Computed values

* Cs2Sn2Cl3Br3 (Pmm2): r²SCAN a 5.703 Å, unit cell dimension b 8.144 Å, unit cell dimension c 8.116 Å, theoretical density 3.741 g/cm^3, average nearest-neighbor distance ⟨dNN⟩ 2.955 Å, smallest first-neighbour distance of bromine 2.787 Å
* Ru3Ga (P63/mmc): PET-OMat-S (machine-learned potential) formation energy 0.09 eV atom⁻¹
* PbZnS2 (P-6m2, no. 187), at a pressure of 0.5 GPa: PBE0@PBE calculated Eg 2.43 eV
* ordered TiSi0.5Ge0.5O4 (Imm2, no. 44): rigid-ion Morse (force field) (remark: without LO-TO splitting) highest optical phonon frequency at Γ 957 1/cm
* ordered SnS1.5Se0.5, two-dimensional structure, +3% in-plane biaxial strain: LDA (remark: doubtful) ionization energy 6.66 eV
* Sn5Si3 (P-43m): GGA-PBE formation energy 0.14 eV atom⁻¹
* ordered Zn2Ge0.5Si0.5O4 (I-4, no. 82): GLLB-SC calculated Eg 4.67 eV
* Pb2SnHfO6 (R3m, no. 160): PET-MAD-S 1.6 (machine-learned potential) volume 14.1 Å³ per atom
* CaAl2HfO6 (Imm2, no. 44): GW (G0W0@PBEsol) calculated Eg 6.33 eV
* MgZn5S4Te2 (P3m1, no. 156), biaxially strained by +4.5% in the (0001) plane, cell otherwise fixed: HSE06@PBE calculated direct band gap 1.106 eV
* zinc-blende CdSe (F-43m, no. 216): PET-OMat-S (machine-learned potential) compression modulus 45 GPa [experimental value: CdSe (wurtzite, P63mc): bulk modulus 53.7 GPa]
* Mn3Co2NiPb6 (Cmmm, no. 65): LDA (remark: doubtful: the average over energy may be far from the value at the Fermi level itself, and can even change the other way) density of states N(E) averaged over approximately EF ± 0.4 eV 0.789 states/eV per atom
* willemite-II Si3N4, (001) biaxial strain, ε = -1.5%: GGA-PBEsol (remark: without LO-TO splitting) highest optical phonon frequency at Γ 936 1/cm [experimental value: unstrained Si3N4 (P63/m): highest zone-centre phonon 1047 cm⁻¹ (Raman)]
* Ge2Ga2Te5 (P-3m1), -1.2% biaxial strain in the (0001) plane: r2SCAN+rVV10 relative change in the (0001) interplanar spacing 1.050 %
* Cd3SeTe2 (I-4m2, no. 119), under uniaxial strain of -2.4% in the [100] direction: GGA-PBEsol harmonic average of the effective mass of holes over crystal directions 0.112 m₀, energy difference ΔE with respect to the unstrained lattice 2.620 meV per atom, axial stress under uniaxial loading (tensile positive) -1.024 GPa
* YRu2Si2 (I4/mmm): GGA-PBEsol volume 16.3 Å³ per atom